## Ge₂Si in Pmn2₁, no. 31
DFT (r2SCAN) results
formation energy: 0.02 eV/atom

## C14 HfAl₂ in P6₃/mmc, no. 194, +3% (0001) biaxial strain
MACE-MPA-0 (machine-learned potential) results
volume: 18.1 Å³/atom

## LiGaSSe in P3m1, no. 156, -2% (0001) biaxial strain
PBE+D3(BJ) results
density of states within about 0.2 eV of the Fermi level: 0.211 states/eV per atom
energy relative to the unstrained cell: 4.506 meV/atom
mean in-plane stress, positive in tension: -1.599 GPa

## PbSi5C5Sn in P3m1, -0.8% biaxial strain in the (0001) plane
rev-vdW-DF2 results
density of states within about 0.4 eV of the Fermi level: 0.128 states/eV per atom
energy relative to the unstrained cell: 2.484 meV/atom
mean in-plane stress, positive in tension: -3.628 GPa

## α-caesium lead triiodide in Pm-3m, no. 221
DFT (LDA) results
remark: without LO-TO splitting
highest zone-center phonon: 102 cm-1

## silver indium ditelluride in P4/mmm, no. 123
PET-MAD-S 1.6 (machine-learned potential) results
formation energy: -0.23 eV/atom
experiment: AgInTe2 (I-42d): formation enthalpy = -123 kJ/mol

## barium monogermanide in Cmcm, no. 63
DFT-PBEsol results
lattice constant a: 5.005 Å
lattice constant b: 12.02 Å
lattice constant c: 4.248 Å
density: 5.459 g/cm³
mean distance to the nearest neighbour: 3.013 Å
shortest distance from Ge to its first shell of neighbours: 2.621 Å
experiment: a = 5.057, b = 11.942, c = 4.299 Å (diffraction, on the paper's own axes)

## ZrTi₃NbN₅ in I4mm, no. 107
DFT (LDA) results
density of states within about 0.2 eV of the Fermi level: 0.385 states/eV per atom

## Pd in Fm-3m
DFT (r2SCAN) results
volume: 15.0 Å³/atom
experiment: volume = 14.75 Å³/atom (diffraction)

## Ti2N in R-3m
DFT-PBE results
density of states within about 0.2 eV of the Fermi level: 0.839 states/eV per atom
mean Fermi velocity: 2.907 10⁵ m/s

## HfTiSe₄ in Pc, no. 7
DFT (LDA) results
remark: doubtful: the gap is so narrow that the bands may be inverted
electron effective mass: 0.65 m_e

## LuSbO₄ in P2₁2₁2, no. 18
PW91 results
remark: doubtful: it relaxed to a cell whose proportions differ from the given one's by over 8%
hole mass (harmonic mean over directions): 2.214 m_e

## Ga₇P₆As in Imm2, no. 44, ε_[100] = -2%, uniaxial
MACE-MPA-0 (machine-learned potential) results
energy relative to the unstrained cell: 3.018 meV/atom
uniaxial stress, positive in tension: -2.276 GPa

## Cs₂Ba₃Sr₃ in R3m, no. 160
AM05 results
volume: 57.4 Å³/atom

## KAlSiO4 in P31c
DFT-PBEsol results
lattice constant a: 5.158 Å
lattice constant c: 8.804 Å
density: 2.590 g/cm³
mean distance to the nearest neighbour: 1.832 Å
shortest distance from Al to its first shell of neighbours: 1.741 Å
longest distance from Al to its first shell of neighbours: 1.752 Å
experiment: a = 5.167, c = 8.725 Å (P31c kalsilite, single crystal, 298 K, single-crystal XRD); KAlSiO4 (phase not stated): density = 2.5 g/cm³

## rhombohedral bismuth iron oxide in R3c, no. 161, +1% (0001) biaxial strain
DFT-PBE results
remark: doubtful
electron effective mass: 8.87 m_e

## RbTlBi₂O₄ in C2, no. 5, ε_[100] = -2%, uniaxial
DFT-PBE results
remark: doubtful: the k-points may have missed a band edge, or a crossing of bands
electron effective mass: 0.64 m_e

## Hf₂TiCN₂ in I4/mmm, no. 139
DFT-PBEsol results
volume: 11.0 Å³/atom

## WMoS₂Se₂ in P-6m2, no. 187, +3% (0001) biaxial strain
PBE+D3(BJ) results
volume: 19.4 Å³/atom

## BC2N in Pmm2, -2.25% biaxial strain in the (100) plane
DFT-PBE results
lowest optical phonon at the zone centre (negative if imaginary): 707.1 cm⁻¹
mean electronic relative permittivity: 5.641

## Ta₂TiC₃ in P-3m1, no. 164, -1.5% (11-20) biaxial strain
SevenNet-l3i5 (machine-learned potential) results
energy relative to the unstrained cell: 8.591 meV/atom
mean in-plane stress, positive in tension: -8.551 GPa

## hafnium titanate in Pmmm, no. 47
DFT (r2SCAN) results
lattice constant a: 3.098 Å
lattice constant b: 6.649 Å
lattice constant c: 6.685 Å
density: 7.002 g/cm³
mean distance to the nearest neighbour: 2.001 Å
shortest distance from O to its first shell of neighbours: 1.964 Å
experiment: HfTiO4 (Pbcn): density = 7.21 g/cm³

## vanadium tribromide, freestanding sheet, strained +1% along both in-plane axes
LAK results
largest spin moment on one atom: 1.883 μB

## ScGaN₂O₈ in P-4, no. 81
DFT (r2SCAN) results
electron effective mass: 2.54 m_e